According to r2SCAN+rVV10, Br4Cl2PaTl2 [C2/m] has a volume magnetization μ_0M of 0.040 T. At the r2SCAN+U+rVV10 level, AgCl8V2 [C2/m] shows a volume magnetization μ_0M of 0.12 T and a spin polarization at the Fermi level of 100 %. According to r2SCAN+U, V(PO4)F (vanadium fluorophosphate) [P-1] has a volume magnetization μ_0M of 0.15 T. At the r2SCAN+U level, Ba2K3O6W [P-1] shows a volume magnetization μ_0M of 0.054 T. At the r2SCAN level, Ga3MnRh4 [Pmmm] shows a volume magnetization μ_0M of 0.50 T and a spin polarization at the Fermi level of 9 %. According to r2SCAN, La2TiPd3Sb4 [P-4m2] has a volume magnetization μ_0M of 0.087 T and a spin polarization at the Fermi level of 29 %. At the r2SCAN level, Rh5Pt6In [Cmmm] shows a volume magnetization μ_0M of 0.37 T and a spin polarization at the Fermi level of -3 %. According to r2SCAN+U+rVV10, Br6CrSr2 [P2_1/c] has a volume magnetization μ_0M of 0.18 T. According to r2SCAN, Au4Fe [I4/mmm] has a volume magnetization μ_0M of 0.45 T and a spin polarization at the Fermi level of -36 %. Experiment gives Au4Fe (alloy, Fm-3m) a saturation moment per atom of 0.52 μB (saturation magnetisation at 5 K). At the r2SCAN level, Ge6Ir7Mn4 [Im-3m] shows a volume magnetization μ_0M of 0.83 T and a spin polarization at the Fermi level of 34 %. At the r2SCAN+U level, Br3ClPu2 [C2/m] shows a volume magnetization μ_0M of 0.69 T. At the r2SCAN+U+rVV10 level, Cl6MnRbSe [P1] shows a volume magnetization μ_0M of 0.18 T. At the r2SCAN+rVV10 level, CrSCl (chromium thiochloride) [Pmmn] shows a volume magnetization μ_0M of 0.58 T. At the r2SCAN level, IrMnNi4 [Cmmm] shows a volume magnetization μ_0M of 1.11 T and a spin polarization at the Fermi level of -24 %. At the r2SCAN level, AsMnTi [Pnma] shows a volume magnetization μ_0M of 0.55 T and a spin polarization at the Fermi level of -49 %. According to r2SCAN, Sc14ZrIn [Amm2] has a volume magnetization μ_0M of 0.036 T and a spin polarization at the Fermi level of -6 %.